When Ga2In2P3As [Cmm2] (Cmm2 order) is calculated with sX-LDA, the calculated bandgap is 1.0 eV.
When monoclinic C10H6B2F4N4 [C2/m] is calculated with HISS, the calculated bandgap is 5.4 eV.
We ran HISS on monoclinic HfMnAu6 [C2/m] (+1.2% uniaxial deformation along [010]) and found that its calculated bandgap is 0.0 eV.
We ran HSE06 on orthorhombic Cd2FeHgTe4 [Pmm2] (+2.25% uniaxial deformation along [010]) and found that its calculated bandgap is 1.4 eV.
When rhombohedral Y3ScO6 [R-3] is calculated with GLLB-SC, the calculated bandgap is 8.2 eV.
We ran PBEsol on monoclinic Nb8Co4SnSb3 [Cm] (biaxial ε_∥ = -2.4%, (100) plane) and found that its calculated bandgap is 0.0 eV.
We ran LDA on wurtzite InN [P63mc] (+1.5% biaxial strain in the (0001) plane) (remark: doubtful: the gap is so narrow that the bands may be crossed or inverted) and found that its calculated bandgap is 0.0 eV. As measured, unstrained InN (P63mc) has a band gap of 0.67 eV.
We ran HSE06 on monoclinic Pb2MgZnSe4 [Pm] and found that its calculated bandgap is 2.1 eV.
When rhombohedral TlVF6 [R-3] (lattice fixed to that of TlCrF6) is calculated with HISS, the calculated bandgap is 3.4 eV.
When trigonal Ti4TaCrB4 [P3m1] is calculated with PBEsol, the calculated bandgap is 0.0 eV.
We ran rev-vdW-DF2 on rhombohedral SnSb2Te4 [R-3m] (+0.75% uniaxial deformation along [1-100]) (remark: doubtful: the gap is so narrow that the bands may be crossed or inverted) and found that its calculated bandgap is 0.1 eV.
We ran HSE06 on vacancy-ordered double perovskite Cs2TeBr6 and found that its calculated bandgap is 2.6 eV. Experiment gives Cs2TeBr6 (Fm-3m) an optical gap of 2.2 eV (optical).
When rhombohedral Pd4ZnO8 [R-3m] is calculated with LDA, the calculated bandgap is 0.0 eV.
When trigonal InAl3Sb3As [P3m1] is calculated with PBEsol+D3(BJ), the calculated bandgap is 0.0 eV.
We ran HSE06 on orthorhombic FeSnPb [Ima2] (FM ordering) and found that its calculated bandgap is 0.0 eV.
We ran GW (G0W0@r²SCAN) on Pb4Cd2TeSSe4 [C2] (+0.8% biaxial strain in the (100) plane) and found that its calculated bandgap is 0.9 eV.
When tetragonal CdMgTiSe4 [I-4] is calculated with PBEsol, the calculated bandgap is 1.1 eV.
We ran HSE06 on Ni2PdSn2 [P3m1] (+1.5% biaxial strain in the (0001) plane) and found that its calculated bandgap is 0.0 eV.
When Pb5SnSe6 [P-3m1] (+1% biaxial strain in the (11-20) plane) is calculated with mTASK, the calculated bandgap is 1.1 eV.
When C30H18 [P21/c] is calculated with rVV10, the calculated bandgap is 2.4 eV.
We ran B3LYP on Ge2Sb4SeTe7 [Pm] (+2.25% shear strain between [010] and [001]) (remark: doubtful) and found that its calculated bandgap is 0.8 eV.
We ran PBEsol+DMFT on YRh2P2 [P4/nmm] (+2% uniaxial strain along [001]) and found that its calculated bandgap is 0.0 eV.
When Ba4SbTe2Br [I4/mmm] is calculated with r²SCAN+D3(BJ), the calculated bandgap is 0.9 eV.
When alpha-MoGe2 is calculated with HSE12, the calculated bandgap is 0.0 eV. In the lab, MoGe2 (phase not stated) shows a band gap of 0 eV (metallic, no gap).